Simulation summary

- monoclinic NiNbTaSi2 (space group No. 8): r2SCAN+rVV10 mean atomic volume 14 Å^3/atom
- tetragonal Ge2Si (space group No. 141): PET-MAD-S 1.6 (machine-learned potential) mean atomic volume 22 Å^3/atom
- tetragonal ZnSrAsF (space group No. 129): SevenNet-0 (machine-learned potential) mean atomic volume 20 Å^3/atom
- hexagonal GaTi4GeN2 (space group No. 187): r2SCAN mean atomic volume 13 Å^3/atom
- trigonal ordered HfSb0.5As0.25P0.25 (space group No. 164): PBEsol mean atomic volume 21 Å^3/atom
- Cs2CaI3Cl (space group Immm): r2SCAN mean atomic volume 47 Å^3/atom
- monoclinic MnAsSe4 (space group No. 12): rVV10 mean atomic volume 23 Å^3/atom
- orthorhombic IrTiO4 (space group No. 31): PBEsol mean atomic volume 10 Å^3/atom
- orthorhombic Sr2Pd2Au2As2BiSb (space group No. 74): SevenNet-0 (machine-learned potential) mean atomic volume 24 Å^3/atom
- hexagonal PbS (lead monosulfide) (space group No. 194): MACE-MPA-0 (machine-learned potential) mean atomic volume 28 Å^3/atom [expt.: PbS (Fm-3m): volume = 25.86 Å³/atom (120 K, diffraction)]
- tetragonal In3Hg2Li3S8 (space group No. 81): HSE06 mean atomic volume 24 Å^3/atom
- triclinic Ta4WCrZr2C8 (space group No. 2): MACE-MPA-0 (machine-learned potential) mean atomic volume 11 Å^3/atom
- rhombohedral Co3Hf2Sc2 (space group No. 166): PBEsol mean atomic volume 16 Å^3/atom
- ScZr5Rh6 (space group Cmmm): MACE-MPA-0 (machine-learned potential) mean atomic volume 18 Å^3/atom
- monoclinic ordered CsCuCdSe0.5S1.5 (space group No. 8): r2SCAN mean atomic volume 28 Å^3/atom
- tetragonal WTa7 (space group No. 115): EAM (force field) mean atomic volume 18 Å^3/atom
- Ag3AsO4 (space group R3c): MACE-MPA-0 (machine-learned potential) mean atomic volume 15 Å^3/atom [expt.: Ag3AsO4 (P-43n): volume = 14.31 Å³/atom (diffraction)]
- RbLiCdS2 (space group C2/m): HSE06 mean atomic volume 26 Å^3/atom
- tetragonal NdCeMg4Si4 (space group No. 139): PBEsol mean atomic volume 20 Å^3/atom
- monoclinic InAg2Sr2 (space group No. 15): PBEsol mean atomic volume 27 Å^3/atom
- orthorhombic CuCeLaO4 (space group No. 63): MACE-MPA-0 (machine-learned potential) mean atomic volume 14 Å^3/atom
- Cd6Sn2S4TeSe3 (space group Fmm2): PBEsol mean atomic volume 22 Å^3/atom
- LiMgLa2Au4Zn4 (space group C2/m): vdW-DF3-opt1 mean atomic volume 20 Å^3/atom
- orthorhombic ordered Mg0.5Zn0.5S (space group No. 62): r2SCAN mean atomic volume 20 Å^3/atom